NaCl-type gallium arsenide / MACE-MPA-0 (machine-learned potential) / Hill-averaged shear modulus G_H 35.42 GPa / E_Hill 91.73 GPa / elastic modulus C11 156.1 GPa / elastic modulus C12 33.64 GPa / elastic modulus C44 24.14 GPa / Poisson's ratio from the Hill-averaged bulk and shear moduli 0.295 [expt.: GaAs (F-43m): shear modulus = 46.6 GPa, Poisson's ratio = 0.25; GaAs (zincblende, F-43m): Young's modulus = 120.4 GPa (isotropic polycrystal average)]
InNa₃O₂ [#47] / MACE-MPA-0 (machine-learned potential) / Hill-averaged shear modulus G_H 24.19 GPa / E_Hill 59.08 GPa / largest normal-mode wavenumber at the simulation cell's Brillouin-zone center 395.2 1/cm
rutile titanium dioxide [#136] / DFT (r2SCAN) / Hill-averaged shear modulus G_H 119.6 GPa / E_Hill 306.6 GPa / elastic modulus C11 290.8 GPa / elastic modulus C12 198.2 GPa / elastic modulus C13 165.2 GPa [expt.: shear modulus = 115 GPa (rutile), Young's modulus = 277 GPa (rutile), C11 = 270 GPa (rutile, single crystal), C12 = 176 GPa (rutile, single crystal, 293 K), C13 = 147 GPa (rutile, single crystal)]
barium indium tantalate (Ba₂InTaO₆) [#123] / DFT (PBE) / Hill-averaged shear modulus G_H 79.00 GPa / E_Hill 198.4 GPa / elastic modulus C11 278.9 GPa / elastic modulus C12 86.23 GPa / elastic modulus C13 75.16 GPa
NaLaZr₂O₆ [#123] / SevenNet-0 (machine-learned potential) / Hill-averaged shear modulus G_H 69.58 GPa / E_Hill 182.6 GPa / elastic modulus C11 286.3 GPa / elastic modulus C12 76.33 GPa / elastic modulus C13 106.7 GPa / elastic modulus C33 309.8 GPa
tungsten trioxide (WO₃) [#221] / DFT (PBEsol) / Hill-averaged shear modulus G_H 130.6 GPa / E_Hill 332.9 GPa / elastic modulus C11 648.2 GPa / elastic modulus C12 45.88 GPa / elastic modulus C44 68.72 GPa
strontium aluminum niobate (Sr₂AlNbO₆) [#123] / MACE-MPA-0 (machine-learned potential) / Hill-averaged shear modulus G_H 99.76 GPa / E_Hill 248.9 GPa / elastic modulus C11 308.8 GPa / elastic modulus C12 88.13 GPa / elastic modulus C13 95.52 GPa / elastic modulus C33 301.7 GPa
Ga4PAs2Sb [R3m] / GFN1-xTB (tight binding) / Hill-averaged shear modulus G_H 25.84 GPa / E_Hill 67.61 GPa / elastic modulus C11 95.24 GPa / elastic modulus C12 44.72 GPa / elastic modulus C13 33.73 GPa / elastic modulus C33 114.5 GPa
SnGeSeTe [#123] / PET-OMat-S (machine-learned potential) / Hill-averaged shear modulus G_H 24.67 GPa / E_Hill 62.72 GPa / elastic modulus C11 75.20 GPa / elastic modulus C12 51.25 GPa / elastic modulus C13 6.73 GPa / elastic modulus C33 132.3 GPa
zinc-blende magnesium sulfide / DFT (r2SCAN) / Hill-averaged shear modulus G_H 21.12 GPa / E_Hill 56.72 GPa / elastic modulus C11 75.24 GPa / elastic modulus C12 52.55 GPa / elastic modulus C44 31.99 GPa
In4AlP4As [Imm2] / MACE-MPA-0 (machine-learned potential) / Hill-averaged shear modulus G_H 29.90 GPa / E_Hill 78.49 GPa / Poisson's ratio from the Hill-averaged bulk and shear moduli 0.313 / empirically predicted hardness H_V 4.515 GPa / isotropic aggregate V_P 4.999 km/s / shear sound speed (polycrystalline) 2.610 km/s
potassium bismuthate (KBiO₃) [#221], cell parameters taken from KNbO₃ / DFT (PBE) / Hill-averaged shear modulus G_H 100.6 GPa / E_Hill 257.9 GPa / elastic modulus C11 448.2 GPa / elastic modulus C12 71.79 GPa / elastic modulus C44 64.28 GPa / Poisson's ratio from the Hill-averaged bulk and shear moduli 0.282
Ir2PtCoSi4 [Pm] / SevenNet-l3i5 (machine-learned potential) / Hill-averaged shear modulus G_H 40.26 GPa / E_Hill 111.9 GPa
dhcp aluminum, P63/mmc starting geometry / SevenNet-l3i5 (machine-learned potential) / Hill-averaged shear modulus G_H 16.83 GPa / E_Hill 46.99 GPa / ΔE vs. FCC 1.47 meV atom⁻¹ [expt.: Al (Fm-3m): shear modulus = 26 GPa (bulk), Young's modulus = 70.3 GPa (293 K)]
Sc₂AlGa₃N₆ [#6] / MACE-MPA-0 (machine-learned potential) / Hill-averaged shear modulus G_H 99.64 GPa / E_Hill 257.3 GPa / Poisson's ratio from the Hill-averaged bulk and shear moduli 0.291 / isotropic aggregate V_P 7.798 km/s / shear sound speed (polycrystalline) 4.233 km/s / elastic Debye temperature θ_D 648.2 K
PdFe₅ [#187] / EAM (force field) / Hill-averaged shear modulus G_H 37.85 GPa / E_Hill 102.5 GPa / elastic modulus C11 176.5 GPa / elastic modulus C12 118.6 GPa / elastic modulus C13 65.39 GPa / elastic modulus C33 206.3 GPa
wurtzite AlAs [P63mc] / DFT (PBEsol) / Hill-averaged shear modulus G_H 38.00 GPa / E_Hill 97.02 GPa / elastic modulus C11 128.4 GPa / elastic modulus C12 50.69 GPa / elastic modulus C13 36.53 GPa [expt.: AlAs (F-43m): shear modulus = 42.4 GPa, Young's modulus = 116 GPa]
calcite-type scandium borate / MACE-MPA-0 (machine-learned potential) / Hill-averaged shear modulus G_H 75.63 GPa / E_Hill 194.3 GPa / elastic modulus C11 323.0 GPa / elastic modulus C12 126.5 GPa / elastic modulus C13 88.25 GPa / elastic modulus C33 177.0 GPa
Mo₂Co₃Ni₃ [#99] / SevenNet-0 (machine-learned potential) / Hill-averaged shear modulus G_H 74.97 GPa / E_Hill 204.4 GPa / elastic modulus C11 318.4 GPa / elastic modulus C12 212.0 GPa / elastic modulus C13 216.1 GPa / elastic modulus C33 312.7 GPa
PbSn3S4 [R-3m] / DFT (PBE) / Hill-averaged shear modulus G_H 31.86 GPa / E_Hill 79.72 GPa / elastic modulus C11 93.50 GPa / elastic modulus C12 27.54 GPa / elastic modulus C13 39.21 GPa / elastic modulus C33 81.76 GPa
NbMoAl₆ [#65] / MACE-MPA-0 (machine-learned potential) / Hill-averaged shear modulus G_H 93.87 GPa / E_Hill 233.6 GPa / Poisson's ratio from the Hill-averaged bulk and shear moduli 0.244 / isotropic aggregate V_P 7.582 km/s / shear sound speed (polycrystalline) 4.412 km/s / elastic Debye temperature θ_D 589.6 K
Ba2TiO4 [I4/mmm], on the lattice of Sr2TiO4 / DFT (PBEsol) / Hill-averaged shear modulus G_H 56.68 GPa / E_Hill 156.1 GPa / elastic modulus C11 335.6 GPa / elastic modulus C12 140.0 GPa / elastic modulus C13 140.1 GPa
cubic perovskite rubidium cadmium fluoride / LDA+U / Hill-averaged shear modulus G_H 26.58 GPa / E_Hill 71.27 GPa / elastic modulus C11 146.4 GPa / elastic modulus C12 38.79 GPa / elastic modulus C44 15.88 GPa / Poisson's ratio from the Hill-averaged bulk and shear moduli 0.341 [expt.: shear modulus = 25.7 GPa (perovskite (cubic), 298 K, Hill average from single-crystal constants, ultrasonic pulse), C11 = 109.6 GPa, C12 = 37.3 GPa, C44 = 20.4 GPa, Poisson's ratio = 0.316 (cubic perovskite, 298 K, Hill average of single-crystal elastic constants, ultrasonic pulse)]
TaNbP2 [Imm2] / MACE-MPA-0 (machine-learned potential) / Hill-averaged shear modulus G_H 122.3 GPa / E_Hill 306.5 GPa / Poisson's ratio from the Hill-averaged bulk and shear moduli 0.253 / isotropic aggregate V_P 6.412 km/s / shear sound speed (polycrystalline) 3.687 km/s / elastic Debye temperature θ_D 489.0 K